We ran r²SCAN on K₂CdSe₂O₆ (space group R3̄m) and found that its band gap E_g neglecting spin-orbit coupling (r2SCAN) is 4.48 eV. As measured, K2CdSe2O6 (R-3m) has a band gap of 4.77 eV (powder, UV-vis diffuse reflectance).
When 4H-SnSe₂ is calculated with r²SCAN, the band gap E_g neglecting spin-orbit coupling (r2SCAN) is 0.76 eV. Measurements on SnSe2 (P-3m1) find a band gap of 1.0 eV.
When La₃AsO₃ (space group R3̄) is calculated with r²SCAN, the band gap E_g neglecting spin-orbit coupling (r2SCAN) is 0.80 eV.
When C₄H₆N₄O₄ (space group P1̄) is calculated with r²SCAN, the band gap E_g neglecting spin-orbit coupling (r2SCAN) is 3.34 eV.